First-principles data

When the cadmium lead sulfide CdPbS₂ in P4̄m2, No. 115 is calculated with HSE06@PBE, the computed smallest direct gap is 1.898 eV.

We ran r²SCAN+rVV10 on the tin zinc selenide SnZnSe₂ in P6̄m2, No. 187 and found that its volume is 30.4 Å³ per atom.

When Pt3Cd3Pb2 in Pmm2 is calculated with rSCAN (remark: doubtful), the density of states within about 0.2 eV of the Fermi level is 0.336 states/eV per atom.

When Ga2AlP3 in P3m1 (+2.4% uniaxial strain along [1-100], other dimensions held) is calculated with GW (G0W0 from PBE), the computed band gap is 2.03 eV.

When KSr4Co10As10 in I4/m is calculated with GGA-PBE, the largest spin moment on one atom is 0.440 μB.

When MgCdAl4O8 in F-43m is calculated with GGA-PBE, the computed smallest direct gap is 3.648 eV.

When the sodium niobium oxide NaNbO₃ in R3m, No. 160 is calculated with GGA-PBE, the volume is 12.8 Å³ per atom. Experimentally, NaNbO3 (Pbcm) has a volume of 11.89 Å³/atom (diffraction).

When a two-dimensional (2D) nanosheet of indium gallium selenide InGaSe₂ (isotropic in-plane strain of +2.25%) is calculated with LDA (remark: without LO-TO splitting), the highest zone-center phonon is 264 cm⁻¹.

When Ba3SrZr2O8 in Amm2 (-1.5% uniaxial strain along [001]) is calculated with GLLB-SC (remark: doubtful), the hole mass (harmonic mean over directions) is 2.035 m_e.

We ran GGA-PBEsol on a two-dimensional (2D) nanosheet of AlNbAs₂Br₂ and found that its computed band gap is 0.49 eV.

We ran r²SCAN+rVV10 on the tin hafnium sulfide SnHfS₄ in Cmmm, No. 65 and found that its density of states within about 0.2 eV of the Fermi level is 0.032 states/eV per atom.

We ran GGA-PBEsol on intermetallic Co₄Ti₃Al in Im3̄m, No. 229 and found that its density of states within about 0.2 eV of the Fermi level is 0.849 states/eV per atom, its spin polarisation near the Fermi level is 25.93 % and its largest spin moment on one atom is 0.554 μB.